Simulation summary

According to GGA-PBE, Cd4O4PY [P4/mmm, #123] (+2.4% biaxial strain in the (001) plane, other dimensions held) (remark: doubtful: the k-mesh, or the interpolation on it, may be too coarse) has a density of states at the Fermi level of 0.016 states/eV per atom.
At the SevenNet-0 (machine-learned potential) level, O6RuSnSr2 [P4/mmm, #123] shows a stiffness matrix element C44 of 61.59 GPa.
According to PBEsol+D3(BJ), B2NP [Cm, #8] has a mean atomic volume of 9.4 Å³/atom.
At the GGA-PBE level, GaAlAsSb [R3m] (-1% biaxial strain in the (0001) plane) shows a strain energy of 2.302 meV/atom and a mean biaxial stress (tension positive) of -1.323 GPa.
Experimentally, Ag2S (P21/c) has a volume of 18.93 Å³/atom (diffraction). According to GGA-PBEsol, Ag2S [P212121, #19] has a mean atomic volume of 17.4 Å³/atom.
At the MACE-MPA-0+D3(BJ) (machine-learned potential) level, MgSn3O4 [P4mm] shows a modulus of rigidity (Hill average) of 18.24 GPa, a Young's modulus (Voigt–Reuss–Hill average) of 48.59 GPa, a stiffness matrix element C11 of 102.6 GPa, a stiffness matrix element C12 of 85.10 GPa, a stiffness matrix element C13 of 26.38 GPa and a stiffness matrix element C33 of 41.10 GPa.
At the MACE-MPA-0 (machine-learned potential) level, HfNiSi2 [P4/mmm, #123] shows a stiffness matrix element C44 of 79.30 GPa, a ν_H of 0.353, a polycrystalline longitudinal elastic wave velocity v_l of 5.383 km/s, a transverse sound velocity v_t of the polycrystalline aggregate of 2.563 km/s and an elastic Debye temperature θ_D of 355.5 K.
At the GGA-PBE level, HfN2Nb [P4/mmm, #123] (on the lattice of HfZrN2) (remark: doubtful) shows an average v_F of 7.856 10⁵ m/s.